{"formula": "Ge2SiC", "sg": "R3m", "xc": "LDA", "density of electronic states g(E) within roughly 0.4 eV on either side of the Fermi level [states/eV per atom]": 0.134}
{"formula": "NaMgAs", "sg": "P4/nmm", "case": "(001)-oriented surface, 14.2 Å slab", "xc": "PBEsol", "E_surf [J/m^2]": 0.3}
{"formula": "CaAl2Si2-type BaCd2As2", "xc": "HSE06", "calculated energy band gap [eV]": 0.9, "lab value": "band gap = 0.4 eV (CaAl2Si2-type trigonal, ceramic, four-probe electrical resistivity versus temperature)"}
{"formula": "cubic hafnium(IV) nitride", "case": "neutral interstitial Li atom, 28-atom supercell, N-rich conditions", "xc": "PBE", "remark": "doubtful: it includes the strain energy of another functional's geometry", "defect formation energy [eV]": 4.3}